Within DFT (r2SCAN), GdGeO (C2/m) is found to have a total magnetic moment per atom of 0.00 μ_B/atom.

Zr4TeSe7 (P3m1) was studied in HSE06+D3(BJ) (remark: doubtful: it includes the strain energy of another functional's geometry), where its ΔE$_f$ equals -1.47 eV per atom.

Within DFT (PBEsol), CoNiAs (P-62m) is found to have a ΔE$_f$ of -0.22 eV per atom.

Within hybrid DFT (HSE06), Si$_5$GeSn$_4$ (R3m) (P = 2 GPa) (remark: doubtful) is found to have a theoretical direct band gap of 0.307 eV.

TiNBr (R$\bar{3}$m) was studied in DD-r2SCANH+SOC, where its theoretical energy band gap equals 1.51 eV.

Within OFR2, Mo2GaC MAX phase (P63/mmc) (+2% uniaxial strain along [1-100], other dimensions held) is found to have a density of states N(E) averaged over approximately E$_F$ ± 0.2 eV of 0.591 states/eV per atom.

Within DFT (r2SCAN), NaNiO$_2$ (P2$_1$/c) (sheared by +1.5% between the [100] and [010] axes) is found to have a largest on-site spin moment of 0.865 μB, an elastic strain energy of 0.431 meV/atom and a tangential stress of 0.948 GPa. Experiment gives unstrained NaNiO2 (monoclinic Jahn-Teller distorted layered structure, C2/m) an ordered moment of 1 μB (powder, for Ni, neutron diffraction).

Within DFT (PBEsol), GaAl$_2$Ge (R3m) (remark: without LO-TO splitting) is found to have an ω$_{max}$(Γ) of 273 cm-1.

LaPd2Ga (R-3m) was studied in MACE-MPA-0 (machine-learned potential) (remark: without LO-TO splitting), where its ω$_{max}$(Γ) equals 188 cm-1.

Within hybrid DFT (HSE06), Sr$_2$GaGe (Amm2) (constrained to the Ca$_2$GaGe lattice) is found to have a theoretical energy band gap of 0.00 eV.

Within DFT-LDA, trigonal BaSi$_2$ (P$\bar{3}$m1) is found to have a basal-plane ρλ of 22.64 10⁻¹⁶ Ω m² and a ρλ along the c-axis of 28.54 10⁻¹⁶ Ω m².

Co$_3$Cu (I4/mmm) was studied in EAM (force field) (remark: without LO-TO splitting), where its ω$_{max}$(Γ) equals 309 cm-1.